formula, space group, case, theory, theoretical smallest direct gap [eV], observed
β-trilithium phosphate, #31, under biaxial strain of -0.75% in the (100) plane, HSE06@PBE, 7.885, "unstrained Li3PO4 (Pnma): optical gap 8.37 eV (single crystal, 78 K, optical absorption edge at K = 100 cm-1)"
lead titanium oxide, #194, constrained to the BaTiO3 lattice, HSE06 hybrid DFT, 3.347, -
GaB3N3P, #156, constrained to the AlB3N3P lattice, optB88-vdW, 1.107, -
aluminium hydride, #167, -, HSEsol, 3.179, "optical gap 3.72 eV (powder, UV-vis diffuse reflectance absorption edge)"